Q: What does DFT (PBEsol) give for InGa2P3 [I-4m2, No. 119]?
A: The reciprocal of the direction-averaged inverse hole effective mass is 0.181 m_0.

Task: estimate the revPBE result for CeAg2P2 [P4/nmm, No. 129].
Answer: magnetic moment per atom 0.17 μ_B/atom

Q: What does MACE-MPA-0 (machine-learned potential) give for ZrNbO4 [P-4m2, No. 115] (remark: without LO-TO splitting)?
A: The highest phonon wavenumber at q = 0 (without LO–TO splitting) is 566 1/cm.

Q: What does DFT (PBE) give for YTaO4 [P-4m2]?
A: The a-axis length is 3.589 Å, the c lattice constant is 5.438 Å, the density ρ is 7.914 g/cc, the average nearest-neighbour interatomic distance is 2.103 Å, the minimum first-shell coordination distance d_min of O is 2.024 Å and the longest O bond length in the first coordination shell is 2.595 Å.
As measured, YTaO4 (phase not stated) has a density of 7.5 g/cm³ (Nb-activated phosphor).

Task: estimate the DFT (PBE) result for Sn2GeSi [Cm] (-0.8% uniaxial strain along [100]).
Answer: longest Si bond length in the first coordination shell 2.663 Å and mean ε_trans 0.170 %

Task: estimate the DFT (PBEsol) result for beta-MnO2 [P42/mnm] (-1.5% biaxial strain in the (001) plane).
Answer: relative change in the (001) interplanar spacing 1.139 %

Task: estimate the HSE06@PBE result for TaNbO5 [I4mm, No. 107].
Answer: computed band gap 3.17 eV

Q: What does PET-OMat-S (machine-learned potential) give for LiGaO2 [Pna21] (-0.5% biaxial strain in the (010) plane)?
A: The volume per atom is 11.1 Å³/atom.
As measured, unstrained LiGaO2 (Pna21) has a volume of 10.75 Å³/atom (diffraction).

Task: estimate the MACE-MPA-0 (machine-learned potential) result for ordered Al0.75Ga0.25As [P-43m, No. 215] (-2.25% (111) biaxial strain, out-of-plane dimension fixed).
Answer: ΔE vs. the undeformed cell 14.95 meV per atom and ⟨σ_∥⟩ (tension positive) -4.735 GPa

Q: What does PET-OMat-S (machine-learned potential) give for FeSi-type RuSi [P213] (remark: without LO-TO splitting)?
A: The highest phonon wavenumber at q = 0 (without LO–TO splitting) is 430 1/cm.

Q: What does r²SCAN+rVV10 give for 2H-MoTe2 [P63/mmc, No. 194] (+1% strain applied along the [11-20] axis)?
A: The c lattice constant is 14.17 Å, the density ρ is 7.499 g/cc, the average nearest-neighbour interatomic distance is 2.721 Å, the minimum first-shell coordination distance d_min of Te is 2.721 Å, the longest Te bond length in the first coordination shell is 2.729 Å and the mean ε_trans is -0.233 %.
When unstrained MoTe2 (hexagonal, P63/mmc) is measured, the density is 7.7 g/cm³ (298 K). When unstrained MoTe2 (P63/mmc) is measured, a = 3.52, c = 13.91 Å (single crystal, 100 K, single-crystal X-ray diffraction).

Task: estimate the r2SCAN meta-GGA result for ordered AlP0.25As0.75 [R3m, No. 160].
Answer: reciprocal of the direction-averaged inverse hole effective mass 0.288 m_0

Q: What does PBE+U give for GdTl9Te6 [I4/m, No. 87]?
A: The magnetic moment per atom is 0.44 μ_B/atom.

Q: What does DFT (PBE) give for EuGe2-type BaSi2 (-1.5% biaxial strain parallel to (0001))?
A: The relative change in the (0001) interplanar spacing is 1.045 %.

Task: estimate the DFT-LDA result for PbZnO2 [P4mm, No. 99].
Answer: computed band gap 1.56 eV

Task: estimate the DFT (PBE) result for CsTlAs2F12 [P-1, No. 2].
Answer: volume per atom 17.8 Å³/atom